DFT results

According to r2SCAN, rhombohedral LaMgPd4Sn2 (R-3m, rhombohedral) has an imaginary part of the interband dielectric function at 3 eV of 7.6 and an imaginary part of the interband dielectric function at 5 eV of 6.8. According to r2SCAN, orthorhombic Mg2RuSc3 (Cmmm, orthorhombic) has a C44 of 60.2 GPa, a C55 of 55.5 GPa and a C66 of 40.5 GPa. At the r2SCAN+U shifted to the HSE06 gap level, monoclinic LiO5SiU (C2/c, monoclinic) shows a n(589 nm) for E ⊥ bc of 1.80, a nb(589 nm) of 1.82 and a refractive index along the c axis at 589 nm of 1.87. According to r2SCAN, orthorhombic GaRh2Sc2 (Immm, orthorhombic) has a Ga 4p orbital occupancy per atom of 2.4 and an occupied Ga 4p band center relative to the Fermi level of -3.25 eV. According to r2SCAN, monoclinic PdTi2Zn8 (C2/m, monoclinic) has a C46 of 2.6 GPa. According to r2SCAN, hexagonal B2In2Rh6Sn3 (P-62m, hexagonal) has a bandwidth of hyperbolic dispersion of 0.00 eV and a mean imaginary part of the interband dielectric function from 800 to 2500 nm of 33. According to r2SCAN+rVV10 shifted to the HSE06 gap, monoclinic Br4InKZn (P21/m, monoclinic) has a threshold energy for direct absorption of 1 per micrometer of 4.23 eV, a calculated absorption onset energy minus bandgap of 0.25 eV, a threshold energy for direct absorption of 10 per micrometer of 4.45 eV, a direct absorption coefficient at 589 nm of 0.00 per μm and a maximum theoretical PV efficiency for a 0.5-micrometer-thick absorber (direct absorption only) of 0.0 %. According to r2SCAN, Sr2GaAlS5 (Cmc21) has a hole effective mass along a of 0.51 m0, a hole mass parallel to the c-axis of 2.0 m0 and a mh* along b of 3.1 m0. According to r2SCAN, rhombohedral AgAl3 (R-3m, rhombohedral) has a rigidity modulus of 38.4 GPa, an elastic modulus of 102 GPa, a transverse contraction ratio of 0.33, a ρ_calc of 4.81 g/cc, a bulk modulus B of 97.1 GPa and a Ranganathan–Ostoja-Starzewski anisotropy index of 0.43. According to r2SCAN, Pd2Bi2Te (Cmc21) has a colour parameter L* of 84, a CIELAB a* of 1, a color parameter b* of 3 and a C* of 3. According to r2SCAN, orthorhombic La2PRh (Amm2, orthorhombic) has an average Bader volume per La atom of 22.5 Å3, an average Bader volume per Rh atom of 26.5 Å3 and an average Bader volume per P atom of 26.6 Å3. According to r2SCAN, orthorhombic barium chromate (Cmcm, orthorhombic) has a K0 of 44 GPa. As measured, BaCrO4 (Pnma) has a bulk modulus of 53 GPa (high-pressure X-ray diffraction in methanol-ethanol). At the r2SCAN level, the Mössbauer hyperfine parameters of 119Sn in tetragonal Ba2Ga4SnZn3 (P-4m2, tetragonal) shows a chemical isomer shift of tin relative to SnO2 or CaSnO3 of 2.05 mm/s, a tin quadrupole splitting Δ of 0.97 mm/s, a zz component of the Sn electric-field-gradient tensor in its principal axis system of -11.6 ×10²¹ V/m² and an asymmetry parameter of the electric field gradient at Sn of 0.00. At the r2SCAN+rVV10 level, KBaBi (P63/mmc) shows a linear pressure coefficient of Eg of 85.4 meV/GPa, a calculated V(dE_g/dV) of -1.99 eV, a calculated logarithmic volume derivative of the minimum direct bandgap of -1.99 eV and a bulk modulus B of 23.3 GPa. At the r2SCAN+U shifted to the HSE06 gap level, tetragonal magnesium manganite (I41/a, tetragonal) shows a refractive index perpendicular to the c axis at 589 nm of 2.08 and a refractive index along the c axis at 589 nm of 2.34. According to r2SCAN, monoclinic Au5CuGa4 (C2/m, monoclinic) has a density of states at the Fermi level with spin-orbit coupling of 0.32 per eV per atom.